Simulation summary

compound & space group & system & method & remark & result & experiment \\
\hline
BaCa2PbSe & P4/mmm & - & RPBE & - & volume per atom 40 Å3/atom & - \\
vanadium dioxide (VO2) & I41/a & on the lattice of NbO2 & DFT (PBE) & - & net spin moment 0.3 μ_B/atom & - \\
Pt3NiGe2Si2 & Pm & -2.4% uniaxial strain along [001] & vdW-DF-cx & - & density of states within about 0.4 eV of the Fermi energy 0.276 states/eV per atom & - \\
B2 MgSc & Pm-3m & - & DFT (PBE) & - & bulk elastic modulus 50 GPa & - \\
ScBiSb2Se6 & - & sheet & DFT (PBEsol) & doubtful & E_vac − E_VBM 5.8 eV & - \\
ordered HfS1.5Se0.5 & - & free-standing 2D crystal & RPBE & - & calculated band-gap energy 1.1 eV & - \\
silver sodium fluoride AgNaF2 & R-3m & - & PBE+D3 & - & electron band mass 0.55 mₑ & - \\
magnesium silicon nitride (MgSiN2) & P3m1 & - & PET-OMat-S+D3(BJ) (machine-learned potential) & - & arithmetic mean of the Voigt and Reuss shear moduli 87.77 GPa; E_VRH 222.0 GPa; C11 295.4 GPa; C12 106.0 GPa; C13 68.03 GPa; C33 340.7 GPa & MgSiN2 (Pna21): shear modulus 113 GPa (powder), Young's modulus 281 GPa (powder) \\